compound & symmetry & theory & E$_{form}$ [eV per atom] & measured \\
\hline
Na$_3$Pb$_2$NbS$_6$ & C2/m, No. 12 & r²SCAN & -1.1 & - \\
NbRhPdCu & I$\bar{4}$m2, No. 119 & r²SCAN & -0.4 & - \\
Ta$_2$WB$_2$ & P4/mbm, No. 127 & r²SCAN & -0.7 & - \\
TlMnNpCl$_6$ & P$\bar{3}$1c, No. 163 & r²SCAN+U & -1.9 & - \\
LaCuTe$_2$ & P$\bar{4}$2$_1$m, No. 113 & r²SCAN+rVV10 & -1.0 & - \\
ScNi$_3$ & Pm$\bar{3}$m, No. 221 & r²SCAN & -0.4 & - \\
Cu$_2$Cr$_3$TaS$_8$ & Pmma, No. 51 & r²SCAN & -1.0 & - \\
cotunnite-type MgH$_2$ & - & r²SCAN & -0.2 & MgH2 (P42/mnm): formation enthalpy -0.263 eV per atom \\
MgHf$_3$Pd$_4$ & P4/mmm, No. 123 & r²SCAN & -0.6 & - \\
Rb$_2$U$_3$NpO$_{12}$ & R$\bar{3}$m, No. 166 & r²SCAN & -3.1 & - \\
Pd$_7$Bi$_3$ & C2/m, No. 12 & r²SCAN & -0.2 & - \\
Ag$_5$Ga$_3$ & P$\bar{4}$m2, No. 115 & r²SCAN & 0.0 & - \\